Simulation summary

PET-OMat-S (machine-learned potential) run on ordered Al0.5In0.5N (Pmn21, orthorhombic) finished: atomic volume = 13.1 A^3/atom
r²SCAN run on ordered MgSe0.25Te0.75 (R3m, rhombohedral) finished: ΔHf = -1.14 eV per atom
PBEsol run on TiRhZn (P-3m1, trigonal) finished: electrical resistivity at 300 K = 43.3 micro-ohm cm
HSE06 run on HgMn3STe3 (C2, monoclinic) finished: magnetization M = 0.00 Bohr magnetons per atom
WC run on SrPt5 (P6/mmm), +2.4% biaxial strain in the (10-10) plane, other dimensions held finished: electronic DOS in a window of about ±0.2 eV centered on the Fermi energy = 0.664 states/eV per atom, E_strained − E_unstrained = 27.14 meV atom⁻¹, average in-plane normal stress (+ tensile, − compressive) = 9.051 GPa
HSE06 run on α-cristobalite SiO2, +0.5% (001) biaxial strain finished: computed minimum direct band gap = 7.382 eV; vs lab value: unstrained SiO2 (P42/mnm): optical gap = 8.75 eV (single crystal, 290 K, optical absorption threshold)
LAK run on 3R-NbSe2, -0.5% (0001) biaxial strain finished: electronic DOS in a window of about ±0.2 eV centered on the Fermi energy = 0.881 states/eV per atom, average electron speed at the Fermi level = 2.391 10⁵ m/s
MACE-MPA-0 (machine-learned potential) run on Ca2Zn3Si (R-3m, rhombohedral) finished: Voigt–Reuss–Hill shear modulus = 35.27 GPa, modulus of elasticity (Hill average) = 89.00 GPa, elastic modulus C11 = 115.8 GPa, elastic modulus C12 = 40.23 GPa, elastic modulus C13 = 40.40 GPa, elastic modulus C33 = 90.06 GPa